(010) Mn2Os3Si surface (Immm) by r2SCAN => work function 4.94 eV
K2PdSi5S12 (P4/mbm), (100) surface by r2SCAN => specific surface energy 0.09 J/m2
WSi2O6 (C2/c) by r2SCAN+U => max. atomic moment 0.91 Bohr magnetons, magnetisation μ0M 0.21 T, energy of the lowest non-ferromagnetic order relative to the ferromagnetic state 1 meV per magnetic atom
CaZnGe2N4 (I-4) by HSE06 => computed bandgap energy 3.05 eV
Be2Sn3Se3S3Cl4 (P2/m), Va_Se by the study of a defect in DD-RSH-CAM (with r2SCAN+rVV10's lattice and size correction) => donor level below the CBM (DD-RSH-CAM) 0.96 eV, min(ET − EV, EC − ET) for the deepest defect level in DD-RSH-CAM 0.97 eV
CaLa2SnO6 (P21/c) by a hybrid's calculation of manganese's light (HSE06 ΔSCF on r2SCAN+U's structure, scaled to measurement) => Mn²⁺ emission energy 1.97 eV
Sm3Ni4Si4I (I-4m2) by a learned potential, on slabs that it relaxed and DFT didn't => mean surface energy γ of the equilibrium morphology (slabs relaxed by ML force field, not by DFT) 0.90 J/m2, surface area share of the dominant form in the equilibrium morphology (slabs relaxed by ML potential, not DFT) 54 %, flatness of the Wulff polyhedron based on surface slabs relaxed only with a machine-learned force field 2.72, Wulff shape elongation (MLIP-relaxed slabs, no DFT relaxation) 1, Wulff shape sphericity (MLIP-relaxed slabs, no DFT relaxation) 0.79
Rb3Y18Sn4Se17 (C2/m), temperature: 1200 by PET-MAD, by classical dynamics at 300 K => αL(300 K) from MD with a universal MLIP 14.5 10⁻⁶/K
(10-10) Co2Ir3 surface (P63/mmc) by r2SCAN => specific surface energy 2.51 J/m2
corundum-type Cr2O3 by r2SCAN => computed Eg (direct) 2.63 eV; vs experimental value: Cr2O3 (corundum, R-3c): smallest direct gap = 3.2 eV (film, 300 K, UV-Vis-IR absorption)
Zr3Co34Ga33 (P4/m) by r2SCAN => E_f -0.19 eV/atom
Zr6Os4Hg3 (I4/mmm), compare: mixture by RPBE => volume V from the Hammer–Hansen–Nørskov functional (RPBE) 19.97 Å³ per atom, RPBE enthalpy of formation ΔHf at 0 K -0.294 eV/atom
(112) ThNiRhGa2 surface (P4/nmm) by r2SCAN => r2SCAN E_ads(CH4, molecular) -0.28 eV
In2S3 (I41/amd), H_i by the study of a defect in DD-RSH-CAM (with r2SCAN's lattice and size correction) => E_f(H_i⁺) at the VBM (DD-RSH-CAM, relative to H2 gas) -0.98 eV
Be2SiCN4 (Pc) by HSE06 => computed bandgap energy 5.88 eV
Ge7Si8TeS32 (P2) by r2SCANh => ρ_calc 2.77 g/cm³